Simulation summary

r2SCAN+SOC predicts that electrons in Zr2Be17 (R-3m) (remark: The undoped crystal's own electrons and holes change the coefficient by 10 μV/K or more up to 10²¹ per cm³ at 300 K, up to 10²¹ at 600 K and up to 10²¹ at 900 K, and the second set's often at heavier doping and lower temperature too. Those values, of which some even have their sign reversed, hang on the overlap, and on giving electrons and holes the same relaxation time) has an absolute Seebeck coefficient S(T = 600 K) at doping level N = 1e+18 cm⁻³ of 4 μV K⁻¹, an absolute Seebeck coefficient S(T = 600 K) at doping level N = 1e+19 cm⁻³ of 4 μV K⁻¹, an absolute Seebeck coefficient S(T = 600 K) at doping level N = 1e+20 cm⁻³ of 3 μV K⁻¹ and an absolute Seebeck coefficient S(T = 600 K) at doping level N = 1e+21 cm⁻³ of 1 μV K⁻¹.

r2SCAN+U predicts that hetaerolite (ZnMn$_{2}$O$_{4}$) has a vibrational Helmholtz free energy at 50 K of 68 meV per atom, a vibrational Helmholtz free energy at 100 K of 66 meV per atom, a vibrational Helmholtz free energy at 200 K of 59 meV per atom, a vibrational Helmholtz free energy at 298 K of 44 meV per atom, a vibrational Helmholtz free energy at 600 K of -37 meV per atom and a vibrational Helmholtz free energy at 1000 K of -201 meV per atom.

DFT (r2SCAN) gives Li$_{2}$CN$_{2}$ (I4/mmm) a volume per atom of 11.6 Å3/atom. In the lab, it shows a volume of 11.78 Å³/atom (diffraction).

r2SCAN+U predicts that MgNi$_{2}$O$_{4}$ (I4$_{1}$/a) (at T = 300 K) has a lattice contribution to the thermal conductivity parallel to a of 22 W/m-K, a b-direction phonon thermal conductivity k$_{ph}$ of 22 W/m-K and a κ$_{lat}$ (c axis) of 24 W/m-K.